## Ba2Sr7, (10-11) film, about 10 Å thick ({811} on the underlying cubic axes), with Eu for the outermost Sr
DFT-HSE06 results
highest spin magnetic moment among all atomic sites: 7.258 μ_B

## ilmenite-type MgGeO3 (R-3), (10-11) surface, 16.4 Å film
vdW-DF-cx results
calculated direct band gap: 2.658 eV
experimental value: bulk MgGeO3 (Pbca): optical gap 5.68 eV (polycrystal, 295 K, diffuse reflectance)

## Ba2In2Bi2P(010) (C2/m), 10.8 Å film
DFT-r2SCAN results
remark: doubtful
N(E) within ~0.2 eV of EF: 0.293 states/eV per atom

## MgScInS4 (Imma), O atom occupying a S lattice site (O_{S}) (next to 1 In, 1 Mg and 2 Sc), 1 in 16
DFT-r2SCAN results
lattice parameter along the a axis: 7.414 angstrom
unit-cell parameter b: 7.496 angstrom
unit-cell parameter c: 10.65 angstrom
average distance from the dopant site to its 4 nearest neighbors: 2.278 angstrom
volumetric strain based on volume per atom: -3.232 %

## MgHf2In3 (Cmmm)
DFT-r2SCAN results
N(E) within ~0.4 eV of EF: 0.345 states/eV per atom

## YRh2GaSi (P4/nmm), Zr atom occupying an Y lattice site (Zr_{Y}), 1 in 8
DFT-HSE06 results
remark: doubtful
energy of substitution: 0.67 eV

## VPt5Ni6 (Immm), (001) surface, 16.9 Å film
HISS results
work function: 5.07 eV

## AgCu2Sn4, (10-11)-cut slab, about 7 Å thick (on the ordered crystal's own axes), with Al for the outermost Sn
optPBE-vdW results
N(E) within ~0.2 eV of EF: 0.356 states/eV per atom

## PdTl2Cl6(111) (Fm-3m), 11.2 Å film
DFT-r2SCAN results
EA: 5.93 eV

## ordered Ba0.75Sr0.25Au (Im-3m), neutral interstitial N atom (N_{i}), 32-atom cell
r2SCAN+SOC results
N(E) within ~0.4 eV of EF: 0.612 states/eV per atom

## Ru2Co5 (R-3m), (10-11) surface, 11.0 Å film
DFT-r2SCAN results
magnetic moment: 1.38 μB/atom

## Nb4GeC2Sb (P-6m2), neutral vacancy on the Nb sublattice (V_{Nb}) (site 1 of 2), 32-atom cell
DFT-r2SCAN results
average outward relaxation of the first-neighbor shell around the defect: 0.017 angstrom
maximum host-atom displacement: 0.101 angstrom

## fcc Zr
r2SCAN+rVV10 results
N(E) within ~0.2 eV of EF: 1.416 states/eV per atom
⟨vF⟩: 4.951 10⁵ m/s

## Sr6AlGa3As8 (P1)
DFT-HSE06 results
mean separation ⟨d⟩ between aluminum and its 4 closest neighbors: 2.492 angstrom

## Au5In2Sb2(11-20) (P-3m1), 4.1 Å film
HISS results
work function: 4.84 eV

## Cr5Rh (P4/mmm)
DFT-PBEsol results
remark: doubtful
cell volume per atom: 11.7 Å³ per atom

## SrScIn (P4/nmm)
OFR2 results
N(E) within ~0.2 eV of EF: 0.467 states/eV per atom

## Pd3Se (I-4)
DFT (LDA) results
N(E) within ~0.4 eV of EF: 0.493 states/eV per atom

## LaFeF6(001) (Fm-3m), 8.5 Å film
DFT-HSE06 results
specific surface energy: 0.47 J/m^2

## InGa4BP6 (P1), Cd atom occupying a Ga lattice site (Cd_{Ga}) (site 1 of 4), 1 in 8
DFT-PBEsol results
energy of substitution: 1.16 eV

## Y3MnAl3Ge2 (P-62m)
DFT-r2SCAN results
remark: not the ground state
lattice parameter along the a axis: 6.953 angstrom
unit-cell parameter c: 4.240 angstrom

## NbNi2Al (P4/mmm)
r2SCAN+rVV10 results
cell volume per atom: 12.7 Å³ per atom

## TiTa2Mo (Immm), Sn atom occupying a Ta lattice site (Sn_{Ta}), 1 in 18
DFT-r2SCAN results
remark: doubtful: the average over energy may be far from the value at the Fermi level itself, and can even change the other way
N(E) within ~0.4 eV of EF: 1.018 states/eV per atom

## Au2ZnGa2 (P-3m1)
PET-OMat-S (machine-learned potential) results
minimum optical phonon frequency ω_min at the Γ point (imaginary modes negative): 30.06 cm⁻¹